DFT results

YLaO₄ in Cm, no. 8, (010)-oriented surface, thickness t = 4.0 Å
functional: GGA-PBEsol
electron affinity: 1.26 eV

GaSBr in Pmn21, sheet, 1 layer
functional: PBEsol+D3(BJ)
electron affinity: 4.27 eV

ZrLa₂MgO₆ in P2₁/c, no. 14, (010)-oriented surface, thickness t = 11.5 Å
functional: r2SCAN+D3(BJ)
electron affinity: 1.84 eV

InGeS₃ in P3̄1m, no. 162, 2D sheet, 2-layer slab
functional: MS0
electron affinity: 4.40 eV

Pb₂OF₂ in P4₂/nmc, no. 137, (100)-oriented surface, thickness t = 8.2 Å
functional: r2SCAN+rVV10
electron affinity: 2.68 eV

Cd3Zn2S3Se2 in Imm2, (100) surface, 4.0 Å film
functional: HISS
electron affinity: 3.24 eV

ordered PbSe₀.₇₅Te₀.₂₅ in Imm2, no. 44, (100)-oriented surface, thickness t = 15.5 Å
functional: HSE
electron affinity: 3.78 eV

CuInS2 in R3m, (11-20) surface, 9.7 Å film
functional: r2SCAN+D4
electron affinity: 4.47 eV
observed: CuInS2 (chalcopyrite, I-42d): electron affinity 4.04 eV

alpha-ThCl₄, (101)-oriented surface, thickness t = 11.5 Å
functional: HSE
electron affinity: 3.62 eV

ordered GaTe₀.₅Se₀.₅ in C2/m, no. 12, 2D sheet, layer number N = 1
functional: rVV10
electron affinity: 4.40 eV

AuTlBr4 in C2/m, sheet, 1 layer
functional: SG4
electron affinity: 5.35 eV

SnSe in I4/m, no. 87, (100)-oriented surface, thickness t = 11.4 Å
functional: GGA-PBEsol
electron affinity: 4.01 eV
observed: SnSe (orthorhombic (GeS-type, Pnma)): electron affinity 4.03 eV ((100) face, photoemission plus optical absorption)

CuSO₄ in P2₁/m, no. 11, 2D sheet, 2-layer slab
functional: r2SCAN+D3(BJ)
remark: not the ground state
electron affinity: 6.57 eV

PdSeICl in P1̄, no. 2, 2D sheet, layer number N = 1
functional: rev-vdW-DF2
electron affinity: 5.19 eV

CdBeSe₂ in Pmn2₁, no. 31, (100)-oriented surface, thickness t = 9.7 Å
functional: HISS
electron affinity: 3.33 eV

GaIrSrO₆ in P312, no. 149, (112̄0)-oriented surface, thickness t = 10.3 Å
functional: r²SCAN
electron affinity: 5.95 eV

Al₂InNP₂ in Imm2, no. 44, (100)-oriented surface, thickness t = 9.4 Å
functional: HSE12s
electron affinity: 3.91 eV

HgZnSSe in P2221, (110) surface, 8.1 Å film
functional: r²SCAN
electron affinity: 4.25 eV

ordered In₀.₂₅Ga₀.₇₅Se₀.₈₇₅S₀.₁₂₅, Te-on-Se substitution (site 1 of 7) in a sheet, 1 of 14 replaced
functional: HSE
electron affinity: 3.73 eV

Mn₂CdBr₆, 2D sheet
functional: DFT-LDA
electron affinity: 4.66 eV

Ag₂SrSeTe in P3m1, no. 156, (112̄0)-oriented surface, thickness t = 9.0 Å
functional: MS0
electron affinity: 3.15 eV

BiFePb₂O₆ in C2/m, no. 12, (010)-oriented surface, thickness t = 5.7 Å
functional: r2SCAN+rVV10
remark: not the ground state
electron affinity: 4.24 eV

CuLaBaS₃ in P2₁/m, no. 11, (010)-oriented surface, thickness t = 4.1 Å
functional: BEEF-vdW
remark: doubtful: the result may have an error that comes from the set-up or the analysis
electron affinity: 2.97 eV

SrGeV₂O₈ in C2/m, no. 12, (110)-oriented surface, thickness t = 9.2 Å
functional: r²SCAN
electron affinity: 5.71 eV

SnPb₄SeTe₄ in R3̄m, no. 166, (112̄0)-oriented surface, thickness t = 9.0 Å
functional: GGA-PBEsol
electron affinity: 3.95 eV

ZnBeS₂ in Pmn2₁, no. 31, (010)-oriented surface, thickness t = 14.5 Å
functional: r²SCAN
electron affinity: 2.92 eV

BeCN₂ in I4̄2d, no. 122, (110)-oriented surface, thickness t = 10.9 Å
functional: DFT-LDA
electron affinity: 2.35 eV

Sn2WMo2S10 in Cm, sheet, 2 layers
functional: r2SCAN+D3(BJ)-ATM
electron affinity: 5.49 eV

K2NiF4-type Ca₂SiO₄ in I4/mmm, no. 139, (100)-oriented surface, thickness t = 8.9 Å
functional: HSE
electron affinity: 1.30 eV

wolframite-type TaGaO₄, (001)-oriented surface, thickness t = 9.9 Å
functional: GGA-PBEsol
electron affinity: 4.09 eV

Hg₂CdTe₃ in I4̄m2, no. 119, (100)-oriented surface, thickness t = 9.2 Å
functional: DFT-LDA
electron affinity: 4.51 eV

WHfMn₂O₈ in Cmmm, no. 65, (010)-oriented surface, thickness t = 10.5 Å
functional: r2SCAN+rVV10
remark: not the ground state
electron affinity: 5.63 eV